First-principles data

HSE06 run on PtO2N2Cl6 in P21/c finished: computed energy gap = 2.51 eV
r2SCAN+rVV10 run on marcasite-type iron diselenide finished: cell volume per atom = 16.3 Å³/atom; vs observed: volume = 16.58 Å³/atom (diffraction)
r2SCAN+rVV10 run on Cs2TeS3 in Pnma finished: cell volume per atom = 40.8 Å³/atom
r2SCAN solubilities by mass action, with pair-diffusion equations run on 30 nm Ge layer doped with 3×10²⁰ cm⁻³ P on a substrate doped with 1×10¹⁷ cm⁻³ Al after annealing at 800 °C for 10 s finished: active doping level at the surface = 7.36 10¹⁹ cm⁻³
DD-r2SCANH with spin-orbit coupling run on InGeTaO₆ in P312 finished: DD-r²SCANH direct–fundamental gap difference Eg,dir − Eg = 0.07 eV
vdW-DF3-opt2 run on AsTeI in P3m1 finished: ρ_calc = 5.80 g cm⁻³, ΔE vs. competing phases = -42 meV per atom
r²SCAN run on BeNiF₆ in P1̄ finished: ρ_calc = 3.45 g cm⁻³, ΔE vs. competing phases = 20 meV per atom, energy of cohesion = 3.99 eV/atom
an optimally tuned hybrid (PBE-based, with a spin-orbit correction) run on MgPdF₆ in R3̄ finished: computed direct–fundamental bandgap difference (optimally tuned hybrid functional) = 0.00 eV